compound; space group; case; experiment; theory; remark; result
AgPd3; Pm-3m, cubic; -; -; WC+SOC; -; density of states within about 0.4 eV of the Fermi energy 0.962 states/eV per atom
(11-20)-oriented InAlN2 surface; P3m1, trigonal; 9.9 Å film; -; PBE+D4; -; ionization potential 5.32 eV
TaMoSe4; P-6m2, hexagonal; point defect Cl(Se) (next to 3 Mo), 1 in 16; -; r2SCAN meta-GGA; -; density of states within about 0.4 eV of the Fermi energy 0.429 states/eV per atom
(010)-oriented In2Ga2AlAs5 surface; Cm, monoclinic; 6.2 Å film; -; DFT (PBEsol); -; conduction band minimum below the vacuum level 4.75 eV
WTe2; Pmn2_1, orthorhombic; nanosheet, 2 layers; WTe2 (Pmn21): work function = 4.9 eV ((001) face, laser ARPES); DFT-LDA; doubtful: the result may have an error that comes from the set-up or the analysis; electron work function 4.65 eV
TiNbGe2; Cmmm, orthorhombic; point defect Ta(Ti), 12.5% Ta; -; r2SCAN meta-GGA; -; "lattice parameter a 3.632 angstrom; lattice parameter b 4.757 angstrom; lattice parameter c 7.616 angstrom; doped-site bond distance d_avg, averaged over the 4 nearest neighbours 2.621 angstrom; ΔV_atom/V_atom 0.279 %"
NaTiO2; R3m, rhombohedral; neutral point defect V(Na), 28-atom cell; -; DFT (PBEsol); -; density of states within about 0.4 eV of the Fermi energy 0.449 states/eV per atom
SnGeSi2O8; C2, monoclinic; -; -; DFT (PBE); -; bulk modulus K 16 GPa
(100)-oriented orthorhombic Cu2GeSe3 surface; -; 4.0 Å film; bulk Cu2GeSe3 (Imm2): band gap = 0.8 eV (thermal gap); PBE+D3; -; calculated bandgap 0.55 eV
(10-10)-oriented MoAl5 surface; P6_322, hexagonal; 12.7 Å film; -; DFT (PBEsol); -; E_surf 2.10 J m⁻²
In2Ga2SbP3; Cmm2, orthorhombic; -; -; r2SCAN meta-GGA; -; "calculated Vickers hardness (empirical relation) 5.695 GPa; polycrystalline longitudinal elastic wave velocity vl 4.921 km s⁻¹; transverse sound velocity vt of the polycrystalline aggregate 2.788 km s⁻¹; Debye temperature ΘD from the average sound velocity 315.8 K"
(001)-oriented ZrGeO4 surface; I4_1/a, tetragonal; 5.3 Å film; -; HSE06@PBE; -; ionization potential 8.70 eV
(100)-oriented rutile GeO2 surface; P4_2/mnm, tetragonal; 11.0 Å film; -; RPBE; -; conduction band minimum below the vacuum level 5.89 eV
Mo4SSe7; Cm; neutral Mo vacancy (site 4 of 4), 24-atom cell; -; PBE+D3(BJ); -; "mean outward displacement of first-shell atoms from the defect site -0.014 angstrom; maximum host-atom displacement Δr_max 0.504 angstrom"
Mo2S3Se; C2/m, monoclinic; nanosheet, 1 layer; -; PBE+D3(BJ); -; cleaving energy 0.52 J m⁻²
Hf2SSe3; P3m1, trigonal; neutral point defect V(Se) (site 6 of 6), 36-atom cell; -; PBE+D3(BJ); -; "mean outward displacement of first-shell atoms from the defect site 0.298 angstrom; maximum host-atom displacement Δr_max 0.321 angstrom"
MoSSe; -; sheet; -; r2SCAN meta-GGA; -; conduction band minimum below the vacuum level 4.21 eV
(001)-oriented B20 NiSi surface; P2_13, cubic; 4.5 Å film; -; PET-OMAD-S (machine-learned potential); -; E_surf 1.11 J m⁻²
(001)-oriented α-NaVO3 surface; C2/c, monoclinic; 11.2 Å film; -; DFT-LDA; -; conduction band minimum below the vacuum level 4.34 eV
PtAs2; P-3m1, trigonal; neutral point defect V(Pt), 27-atom cell, As-rich; -; PET-MAD-S 1.6 (machine-learned potential); doubtful: it includes the strain energy of another functional's geometry; formation energy E_f 0.60 eV
ZnGeHfSnO6; R3, rhombohedral; -; -; DFT-LDA; -; atomic volume 11.9 Å³/atom
Al6P2SbAs3; Cm, monoclinic; -; -; HSE06@PBE; -; calculated bandgap 1.53 eV
(0001)-oriented InCu3O2 surface; R-3m, rhombohedral; 9.8 Å film; -; DFT (PBE); -; "⟨dNN⟩ 1.946 angstrom; film thickness (nucleus to nucleus) 7.821 angstrom; minimum interatomic distance 1.834 angstrom"
Y6I5Cl; -; sheet; -; DFT (PBEsol); doubtful; electron work function 4.45 eV